1. Pd2AgS4 in P2/m: DFT-PBEsol mean atomic volume 18.7 Å^3/atom
2. KMnCl3 in Pm-3m: DFT-PBEsol mean atomic volume 23.8 Å^3/atom
3. Fe5CoPd6 in Immm: PET-OMat-S (machine-learned potential) mean atomic volume 13.7 Å^3/atom
4. UReB3 in P63/mmc, +2.4% biaxial strain in the (0001) plane: mBEEF mean atomic volume 11.4 Å^3/atom; vs measured: unstrained UReB3 (P63/mmc): volume = 11.40 Å³/atom (diffraction)
5. alpha-Bi2O3, +1.5% biaxial strain in the (001) plane: SevenNet-l3i5 (machine-learned potential) mean atomic volume 17.5 Å^3/atom; vs measured: unstrained Bi2O3 (P21/c): volume = 16.47 Å³/atom (diffraction)
6. ordered Zn0.6Mg0.4S0.8Se0.2 in I-4m2: DFT (r2SCAN) mean atomic volume 21.3 Å^3/atom
7. F in Cmce, at 8 GPa: rVV10 mean atomic volume 10.1 Å^3/atom
8. YInIr2O7 in Imma: r²SCAN+rVV10 mean atomic volume 11.5 Å^3/atom
9. C5H4N2Se2 in P2_1/m, -1% biaxial strain in the (010) plane: HSE06+D3(BJ) mean atomic volume 11.5 Å^3/atom
10. CdZn5SSe5 in P3m1: hybrid DFT (HSE06) mean atomic volume 23.5 Å^3/atom
11. V6MnCo in Cmmm, at 7.5 GPa: DFT-PBEsol mean atomic volume 11.6 Å^3/atom
12. Ga3BN2P2 in P3m1: DFT (r2SCAN) mean atomic volume 13.6 Å^3/atom